First-principles data

PET-OMAD-S (machine-learned potential) run on GaInAsSb in P3m1, +1.5% biaxial strain in the (0001) plane finished: volume = 29.0 Å^3/atom
PBE run on monoclinic SnSi4C in Cm, biaxially strained by -1.5% in the (010) plane finished: unit-cell parameter a = 10.16 angstrom, cell length b = 3.750 angstrom, cell length c = 12.33 angstrom, ρ_calc = 3.435 g/cm3, avg. NN distance rNN = 2.127 angstrom, shortest Si nearest-neighbour distance = 1.863 angstrom
r2SCAN run on Zr4Al3 in P6/mmm, -1.2% biaxial strain in the (0001) plane finished: unit-cell parameter a = 5.374 angstrom, cell length c = 5.421 angstrom, ρ_calc = 5.461 g/cm3, avg. NN distance rNN = 2.779 angstrom, shortest Zr nearest-neighbour distance = 2.595 angstrom, first-shell Zr bond distance (max.) = 3.363 angstrom [lab value: unstrained Zr4Al3 (P6/mmm): density 5.3 g/cm³; unstrained Zr4Al3 (Z, P6/mmm): a = 5.433, c = 5.39 Å]
HSE06 run on monoclinic GeSi3O8 in C2/m, under uniaxial strain of -1% in the [001] direction finished: calculated minimum vertical band gap = 5.860 eV
RPBE run on monoclinic strontium copper cobalt nitride (Sr4CuCoN4) in C2/m, biaxially strained by -0.5% in the (001) plane finished: volume = 19.1 Å^3/atom
WC run on GaAlPSb in Pmm2, +2% biaxial strain in the (010) plane, other dimensions held (remark: doubtful: the gap is so narrow that the bands may be crossed or inverted) finished: calculated minimum vertical band gap = 0.151 eV
PBEsol run on NbNi3 in Pmmn finished: unit-cell parameter a = 4.194 angstrom, cell length b = 5.043 angstrom, cell length c = 4.493 angstrom, ρ_calc = 9.402 g/cm3, avg. NN distance rNN = 2.495 angstrom, shortest Ni nearest-neighbour distance = 2.485 angstrom [lab value: a = 4.25, b = 5.11, c = 4.54 Å (diffraction, on the paper's own axes)]
PBEsol run on trigonal Al3P2As in P3m1, under uniaxial strain of -0.5% in the [0001] direction finished: energy difference ΔE with respect to the unstrained lattice = 0.256 meV/atom, applied uniaxial stress (σ > 0 for tension) = -0.731 GPa
PET-MAD-S 1.6 (machine-learned potential) run on trigonal strontium hafnium chloride (SrHfCl2) in P-3m1 finished: E_form = -1.00 eV atom⁻¹
PET-OMat-S+D3(BJ) (machine-learned potential) run on orthorhombic silicon(IV) selenide, biaxially strained by -1.5% in the (100) plane finished: energy difference ΔE with respect to the unstrained lattice = 2.076 meV/atom, average in-plane normal stress (+ tensile, − compressive) = -0.871 GPa
LDA run on hexagonal GeSnC2 in P-6m2 finished: E_form = 1.23 eV atom⁻¹
PBEsol run on tetragonal niobium titanium oxide (NbTiO4) in P4/mmm, under uniaxial strain of -0.8% in the [001] direction finished: unit-cell parameter a = 3.450 angstrom, cell length c = 4.831 angstrom, ρ_calc = 5.913 g/cm3, avg. NN distance rNN = 2.104 angstrom, shortest Nb nearest-neighbour distance = 2.108 angstrom, first-shell Nb bond distance (max.) = 2.108 angstrom
r2SCAN run on chromium aluminium carbide MAX phase finished: ρ_calc = 5.427 g/cm3, avg. NN distance rNN = 2.128 angstrom, unit-cell parameter a = 2.829 angstrom, cell length c = 12.62 angstrom, mean bond length between the Cr site and its 3 nearest neighbours = 1.955 angstrom [lab value: density 5.24 g/cm³ (theoretical density from lattice parameters), a = 2.86, c = 12.82 Å (H phase)]
PBE+D3(BJ) run on orthorhombic hafnium pentatelluride (HfTe5) in Cmcm, biaxially strained by -2% in the (010) plane finished: calculated energy band gap = 0.00 eV [lab value: unstrained HfTe5 (Cmcm): band gap 0.03 eV (single crystal, Arrhenius fit of resistivity)]
r2SCAN run on orthorhombic zirconium niobium tantalum silicide (ZrNb2TaSi8) in C222 finished: unit-cell parameter a = 4.862 angstrom, cell length b = 8.720 angstrom, cell length c = 8.500 angstrom, ρ_calc = 6.290 g/cm3, avg. NN distance rNN = 2.569 angstrom, shortest Zr nearest-neighbour distance = 2.635 angstrom
PBE run on tetragonal potassium iron arsenide (KFe2As2) in I4/mmm finished: volume = 19.8 Å^3/atom
PBE run on Pb2C in Imma finished: volume = 25.5 Å^3/atom
LDA run on alpha-tin(II) selenide finished: modulus of rigidity (Hill average) = 23.06 GPa, E_VRH = 57.82 GPa, ν (Hill average) = 0.254 [lab value: shear modulus 9.7 GPa (ultrasonic pulse echo), Young's modulus 39 GPa (α), Poisson's ratio 0.22 (α)]
GW (G0W0 from LDA) run on indium(III) phosphide (InP) finished: calculated energy band gap = 1.24 eV [lab value: band gap 1.34 eV (zincblende, 300 K, direct)]
PBEsol run on WMoAl10 in P312 finished: E_form = -0.20 eV atom⁻¹
PBEsol run on orthorhombic CaCd2 intermetallic in Imma, at the lattice parameters of CaZn2 finished: density of electronic states g(E) within roughly 0.2 eV on either side of the Fermi level = 0.461 states/eV per atom
PBE+D3 run on monoclinic aluminium sulphide (Al2S3) in C2/m finished: volume = 18.7 Å^3/atom
PBEsol run on Lu3Mn3Ga2Si in P-6, spins alternating (0001) planes finished: net magnetization = 0.00 μB/atom
PBEsol run on monoclinic cobalt palladium nickel germanide (CoPd2NiGe4) in Pm finished: E_form = -0.43 eV atom⁻¹
r2SCAN run on hafnium zirconium selenide (Hf4ZrSe10), 2D sheet, strained +1.2% along both in-plane axes finished: avg. NN distance rNN = 2.680 angstrom, separation of the outermost nuclei along the surface normal = 3.075 angstrom, shortest Hf nearest-neighbour distance = 2.677 angstrom, first-shell Hf bond distance (max.) = 2.683 angstrom
r2SCAN run on rhombohedral yttrium scandium aluminum nitride (Y2ScAlN4) in R3m finished: direction-averaged hole mass mh (harmonic mean) = 0.425 m_e
LDA+U run on monoclinic H4MgZnO4 in C2/m finished: volume = 7.4 Å^3/atom
MS2 run on wurtzite CuCl in P63mc finished: calculated minimum vertical band gap = 0.719 eV [lab value: CuCl (zincblende, F-43m): band gap 3.43 eV (4.2 K, direct)]
PBE run on trigonal mercury zinc sulfide (HgZn3S4) in P3m1 finished: lowest Γ-point phonon frequency excluding acoustic modes (imaginary reported as negative) = 30.22 cm-1
r²SCANh run on cubic BaTiO3 in Pm-3m, +1% uniaxial strain along [111] finished: calculated minimum vertical band gap = 2.916 eV [lab value: unstrained BaTiO3 (Pm-3m): band gap 3.41 eV (thermal gap from high-temperature equilibrium conductivity (above 600 C), conductivity minimum vs PO2)]
r²SCAN+rVV10 run on ZrGeTe in P4/nmm finished: volume = 21.6 Å^3/atom [lab value: volume 21.42 Å³/atom (diffraction)]
PET-MAD-S 1.6 (machine-learned potential) run on rhombohedral Tl2CS in R-3m finished: elastic modulus C44 = 29.15 GPa, ν (Hill average) = 0.324, vL (polycrystal) = 3.602 km s⁻¹, aggregate shear-wave velocity VS = 1.838 km s⁻¹, Debye temperature from elastic wave velocities = 228.6 K